Simulation summary

Nb₂CN (space group P6̄m2)
functional: r2SCAN
mean atomic volume: 10.9 Å3/atom

rhombohedral aluminum carbide, at a pressure of 4 GPa
functional: LDA
mean atomic volume: 10.8 Å3/atom
experiment: Al4C3 (R-3m) at ambient pressure: volume 11.42 Å³/atom (diffraction)